compound	space group	case	functional	remark	result	expt.
monoclinic Mo$_{4}$S$_{3}$Se$_{2}$Te$_{3}$	Pm, #6	biaxially strained by +3% in the (001) plane	GLLB-SC	-	calculated energy gap 0.6 eV	-
monoclinic Sn$_{4}$Ge$_{9}$Si$_{3}$	Cm, #8	biaxially strained by -2% in the (100) plane	GGA-PBE	-	strain energy per atom 8.914 meV atom⁻¹; average in-plane normal stress (+ tensile, − compressive) -2.769 GPa	-
hexagonal Rh$_{6}$PbGe	P$\bar{6}$m2, #187	biaxially strained by -1.2% in the (0001) plane	GGA-PBE	-	lattice parameter along the a axis 5.561 Å; lattice parameter c 4.496 Å; density 12.38 g cm⁻³; mean NN distance 2.727 Å; distance from rhodium to the closest atom in its first coordination shell 2.678 Å; first-shell Rh bond distance (max.) 2.883 Å	-
h-magnesium oxide	-	-	PBE+D3(BJ)	-	static ε$_{r}$ 7	MgO (phase not stated): static permittivity = 9.6 (80 K, at 10-1000 GHz)
orthorhombic Na$_{2}$MnNb$_{2}$O$_{7}$	Cmcm, #63	-	r2SCAN meta-GGA	-	largest local magnetic moment (spin contribution) 4.560 Bohr magnetons	-
tetragonal lead titanate (PbTiO$_{3}$)	P4mm, #99	-	DFT-LDA	-	lattice parameter along the a axis 3.865 Å; lattice parameter c 4.030 Å; density 8.358 g cm⁻³; mean NN distance 2.001 Å; distance from oxygen to the closest atom in its first coordination shell 1.794 Å; first-shell O bond distance (max.) 1.952 Å	a = 3.897 Å (tetragonal perovskite, ceramic, X-ray diffraction), density = 7.82 g/cm³ (macedonite, tetragonal, natural mineral)
monoclinic SiGe	Cm, #8	-	HSE06 hybrid DFT	-	calculated energy gap 1.1 eV	Si0.5Ge0.5 (alloy, amorphous): optical gap = 1.45 eV (film, hydrogenated a-Si,Ge:H, about 50 at.% Ge, glow discharge, Tauc plot)
orthorhombic MnFe$_{2}$Pt$_{2}$Ni$_{7}$	Pmmm, #47	+2% strain along the [001] axis, no transverse cell relaxation	GGA-PBE	-	net magnetic moment μ 1.2 Bohr magnetons per atom	-
C11b tungsten disilicide	-	+2.4% strain applied along the [110] axis	revPBE	without LO-TO splitting	maximum zone-center phonon frequency (no LO-TO splitting) 435 cm⁻¹	WSi2 (I4/mmm): highest zone-centre phonon = 450 cm⁻¹ (film, Raman scattering)
B2 NbRu	Pm$\bar{3}$m, #221	-	PBE+rVV10L	doubtful: it includes the strain energy of another functional's geometry	ΔE relative to P4/mmm 24.16 meV atom⁻¹	-
Bi$_{2}$ScIn$_{3}$Sb$_{2}$Te$_{12}$	-	freestanding sheet	r2SCAN+rVV10	doubtful	valence band maximum below the vacuum level 5.4 eV	-
monoclinic hafnium titanate (HfTiO$_{4}$)	Pc, #7	+0.5% strain applied along the [100] axis	GGA-PBE	doubtful	hole effective mass (harmonic mean over directions) 3.078 m_e	-
monoclinic ScCu$_{2}$InO$_{4}$	C2/m, #12	biaxially strained by -1.5% in the (001) plane	GGA-PBEsol	-	lattice parameter along the a axis 11.38 Å; b lattice parameter 3.204 Å; lattice parameter c 5.731 Å; density 5.623 g cm⁻³; mean NN distance 1.884 Å; distance from oxygen to the closest atom in its first coordination shell 1.800 Å	-
tetragonal Sr$_{2}$ZrTiO$_{6}$	I4/m, #87	biaxially strained by +3% in the (110) plane	PET-OMat-S (machine-learned potential)	-	atomic volume 14 Å^3/atom	-
monoclinic Ga$_{3}$AlSbAs$_{3}$	Pm, #6	-	GGA-PBEsol	-	calculated energy gap 0.3 eV	-
monoclinic WMoSi$_{4}$	P2, #3	(010) biaxial strain, ε$_{∥}$ = +1.6%, ε$_{⊥}$ = 0	GGA-PBEsol	-	mean NN distance 2.590 Å; distance from silicon to the closest atom in its first coordination shell 2.584 Å; first-shell Si bond distance (max.) 2.709 Å	-
B2NP	R3m	-1.5% biaxial strain in the (0001) plane	GFN1-xTB (tight binding)	-	atomic volume 9 Å^3/atom	-
trigonal Ti$_{3}$Ta$_{3}$Al$_{2}$C$_{4}$	P3m1, #156	-	WC	-	DOS within ~0.4 eV of E$_{F}$ 0.359 states/eV per atom	-
orthorhombic Sr$_{2}$ZrGeO$_{6}$	Pmm2, #25	-	DFT-LDA	doubtful: it includes the strain energy of another functional's geometry	formation enthalpy -3.1 eV per atom	-
trigonal InGaAs$_{2}$	P3m1, #156	biaxially strained by +3% in the (11$\bar{2}$0) plane	PET-MAD-S 1.6 (machine-learned potential)	-	atomic volume 27 Å^3/atom	-
orthorhombic HoTiFe$_{11}$	Imm2, #44	-	GGA-PBE	-	atomic volume 13 Å^3/atom	-
RuNiSi	F-43m	-	GGA-PBE	-	atomic volume 14 Å^3/atom	-
rhombohedral Sn$_{2}$GeSi	R3m, #160	1 GPa	GGA-PBEsol	-	lowest zone-center optical phonon frequency (negative if imaginary) 43.72 cm⁻¹	-
rhombohedral ZnHfO$_{3}$	R3c, #161	-	GGA-PBEsol	-	hole effective mass (harmonic mean over directions) 2.702 m_e; G$_{Hill}$ 79.30 GPa; E$_{VRH}$ 208.7 GPa; elastic stiffness c11 314.9 GPa; elastic stiffness c12 154.6 GPa	-